- 6R-TaSe2 (R3m), at 1.5 GPa: rVV10 computed band gap 0.00 eV [experiment: TaSe2 (P63/mmc) at ambient pressure: band gap = 0 eV (a metal, no gap)]
- Ge4 S1 Se2 Te1 (Pm), +3% [010]/[100] shear strain: HSE06 computed band gap 0.96 eV
- Ge2 S3 Se3 Zr1 (Cm): HSE06+D3(BJ) computed band gap 0.00 eV
- In3 Ru1 (P42/mnm), +3% biaxial strain parallel to (110): CAM-B3LYP computed band gap 2.62 eV